First-principles data

Within HSEsol, Heusler Ni2VGa is found to have a spin moment per Ni atom of 0.09 μB and a spin moment per V atom of 0.87 μB. NiSO4 [Cmcm, no. 63] was studied in BLYP, where its spin moment per Ni atom equals 1.58 μB. When it is measured, the ordered moment is 2.1 μB (orthorhombic, for Ni, 4.2 K). alpha-NiS [P63/mmc, no. 194] was studied in OFR2, where its spin moment per Ni atom equals 0.00 μB. Experimentally, it has an ordered moment of 1.5 μB (for Ni, just below the first-order magnetic transition). Within vdW-DF3-opt2, rhombohedral Ni3S2 is found to have a spin moment per Ni atom of 0.00 μB. CdCl2-type NiCl2 [R-3m] was studied in DFT (PBEsol), where its spin moment per Ni atom equals 1.43 μB. In the lab, it shows an ordered moment of 2.11 μB (CdCl2 type, for Ni). rock-salt NiO (r2SCAN+U relaxed structure) was studied in PBEsol with its own U and V, where its spin moment per Ni atom equals 1.67 μB. Experiment gives NiO (Fm-3m) an ordered moment of 1.8 μB (rock salt, for Ni, approximate). Within BLYP, Ni3(BO3)2 [Pnnm, no. 58] is found to have a spin moment per Ni atom of 1.55 μB. columbite NiNb2O6 was studied in RPBE, where its spin moment per Ni atom equals 1.57 μB. MgNi3C [Pm-3m, no. 221] was studied in rVV10, where its spin moment per Ni atom equals 0.00 μB. Within rVV10, Ni2SiO4 spinel is found to have a spin moment per Ni atom of 1.56 μB. Experimentally, Ni2SiO4 (Pnma) has an ordered moment of 2.08 μB (for Ni, 2 K, neutron powder diffraction). Heusler Ni2TiIn was studied in vdW-DF-cx, where its spin moment per Ni atom equals 0.00 μB and its spin moment per Ti atom equals 0.00 μB. double perovskite Ba2NiWO6 was studied in optB88-vdW, where its spin moment per Ni atom equals 1.55 μB. Measurements on it find an ordered moment of 2.3 μB (perovskite, for Ni, neutron diffraction).